DFT results

Within GAM, hcp In (starting from the Cmcm structure) is found to have an average volume per atom of 27.6 Å³ per atom. When In (I4/mmm) is measured, the volume is 26.02 Å³/atom (diffraction).

Si (Ia-3) (pressurized to 4.5 GPa) was studied in DFT (PBEsol), where its average volume per atom equals 17.2 Å³ per atom. Experiment gives Si (Ia-3) at ambient pressure a volume of 18.26 Å³/atom (diffraction).